{"compound": "C5Si4Ta", "space_group": "P3m1, No. 156", "system": "(0001) biaxial strain, ε = +1.5%", "method": "r²SCAN", "strain normal to the (0001) plane [%]": -0.534}
{"compound": "zinc-blende AlSb", "system": "(001) biaxial strain, ε = -1.5%", "method": "r²SCAN", "calculated band gap [eV]": 1.4, "measured": "unstrained AlSb (zincblende, F-43m): band gap = 1.6 eV (0 K)"}
{"compound": "HfO6Pb2Zr", "space_group": "Pmm2, No. 25", "method": "GGA-PBEsol", "mean electron effective mass [electron masses]": 0.32}
{"compound": "GeO4Ti", "space_group": "Cmmm, No. 65", "system": "(100) biaxial strain, ε = +2%", "method": "rigid-ion Morse (force field)", "energy relative to the unstrained cell [meV/atom]": 12.62, "mean in-plane stress, positive in tension [GPa]": 9.808}
{"compound": "FeO2", "space_group": "Fd-3m, No. 227", "method": "vdW-DF2", "net magnetic moment [μB per atom]": 0.7}
{"compound": "In3O6Sc", "space_group": "R32, No. 155", "system": "R32 configuration, 50% heteroatomic pairs", "method": "SevenNet-l3i5+D3(BJ) (machine-learned potential)", "shear modulus (Hill average) [GPa]": 61.63, "Young's modulus (Hill average) [GPa]": 164.1, "highest zone-centre vibration of the computed cell [cm⁻¹]": 596.4, "energy relative to the R3 order [meV/atom]": 1.155, "Poisson's ratio (Hill average)": 0.331, "longitudinal speed of sound in a polycrystal [km/s]": 6.207}
{"compound": "Co10Fe3Mn", "space_group": "P3m1, No. 156", "method": "GGA-PBEsol", "density of states within about 0.4 eV of the Fermi level [states/eV per atom]": 1.274, "spin polarisation near the Fermi level [%]": -15.11, "largest spin moment on one atom [μB]": 2.128}
{"compound": "Ga3InSSe3", "space_group": "P3m1, No. 156", "method": "GW (G0W0@PBE)", "calculated smallest direct gap [eV]": 1.648}
{"compound": "AsMn", "space_group": "F-43m, No. 216", "method": "MACE-MPA-0 (machine-learned potential)", "volume [Å³ per atom]": 23, "measured": "AsMn (Pnma): volume = 16.73 Å³/atom (diffraction)"}
{"compound": "S4Se2TaTi2", "space_group": "P-3m1, No. 164", "method": "LDA", "calculated band gap [eV]": 0.0}
{"compound": "AlBN2", "space_group": "P3m1, No. 156", "system": "P = 16 GPa", "method": "PET-OMat-S+D3(BJ) (machine-learned potential)", "volume [Å³ per atom]": 8}
{"compound": "Nb6WC2As5", "space_group": "P3m1", "method": "GGA-PBE", "remark": "doubtful: it includes the strain energy of another functional's geometry", "formation energy [eV per atom]": -0.4}
{"compound": "Al2O6TiY", "space_group": "P-3m1, No. 164", "method": "GGA-PBE", "net magnetic moment [μB per atom]": 0.1}
{"compound": "CsF6HfRb", "space_group": "P3m1, No. 156", "system": "+1% axial strain in the [11-20] direction", "method": "HSE06@PBE", "calculated band gap [eV]": 9.2}
{"compound": "Na3Sb", "space_group": "Pmm2, No. 25", "method": "PBEsol+D3(BJ)", "density of states within about 0.2 eV of the Fermi level [states/eV per atom]": 0.228}
{"compound": "Bi4GeSnTe8", "system": "2D slab", "method": "GGA-PBEsol", "remark": "doubtful: the gap is so narrow that the bands may be inverted", "hole mass (harmonic mean over directions) [m_e]": 0.332}